Simulation summary

monoclinic GeSi₂ (space group No. 8), +1.5% (001) biaxial strain by PET-OMat-S (machine-learned potential) -> V/N 22 Å³/atom
monoclinic indium copper oxide (InCu₇O₄) (space group No. 12), -1% (001) biaxial strain by r²SCAN -> V/N 14 Å³/atom
rock-salt LiCl (space group Fm-3m), -1% uniaxial strain along [111] by r²SCAN (remark: doubtful) -> V/N 17 Å³/atom [experiment: unstrained LiCl (Fm-3m): volume = 17.00 Å³/atom (diffraction)]
orthorhombic Ir₂NiCoAl₄ intermetallic (space group No. 65) by PBEsol -> V/N 12 Å³/atom
C49 TiSi₂, +1.5% (001) biaxial strain by PET-OMat-S (machine-learned potential) -> V/N 15 Å³/atom [experiment: unstrained TiSi2 (Fddd): volume = 14.14 Å³/atom (diffraction)]
orthorhombic sodium carbide (NaC₈) (space group No. 70) by RPBE -> V/N 12 Å³/atom
trigonal ordered CdS₀.₇₅Te₀.₂₅ (space group No. 156) by PBEsol+D3 -> V/N 26 Å³/atom
rhombohedral ordered Ge₁.₅Si₁.₅N₄ (space group No. 146), +1% (101̄0) biaxial strain by PET-OMat-S (machine-learned potential) -> V/N 11 Å³/atom
rhombohedral iron cobalt indium silicide (Fe₂Co₄InSi) (space group No. 166), +2% (0001) biaxial strain by PBE -> V/N 13 Å³/atom
trigonal ordered InP₀.₅As₀.₅ (space group No. 156) by PBE -> V/N 28 Å³/atom
orthorhombic indium copper oxide (InCu₃O₂) (space group No. 67) by PBEsol -> V/N 15 Å³/atom
NaSrLaWO6 (space group F-43m) by PET-OMat-S (machine-learned potential) -> V/N 16 Å³/atom
orthorhombic yttrium scandium nitride (YSc₄N₅) (space group No. 71), -1% (100) biaxial strain by PBE -> V/N 12 Å³/atom
trigonal Ge₂Ga₂Se₅ (space group No. 164) by rev-vdW-DF2 -> V/N 22 Å³/atom
Mo3WS8 (space group Imm2), -1% biaxial strain in the (010) plane by r2SCAN+D3(BJ) -> V/N 18 Å³/atom
trigonal ZrVTa₂Ti₂C₆ (space group No. 156), -1% (0001) biaxial strain by PET-OMAD-S (machine-learned potential) -> V/N 10 Å³/atom